Q: What does MACE-MPA-0 (machine-learned potential) give for Y2Se3 [Fddd] (remark: without LO-TO splitting)?
A: The highest optical phonon frequency at Γ is 214 cm-1.

Task: estimate the hybrid DFT (HSE06) result for B1 SrO (remark: doubtful: it includes the strain energy of another functional's geometry).
Answer: enthalpy of formation -2.80 eV per atom
Measurements on it find a formation enthalpy of -592 kJ/mol (298 K, Kubaschewski thermochemical tables).

Task: estimate the HISS result for Zr3O [R-3c].
Answer: lowest q = 0 optical phonon frequency ν_opt (minus sign if imaginary) 127.4 cm-1

Q: What does SevenNet-l3i5 (machine-learned potential) give for Ta2Si [I4/mcm]?
A: The lowest q = 0 optical phonon frequency ν_opt (minus sign if imaginary) is 80.84 cm-1.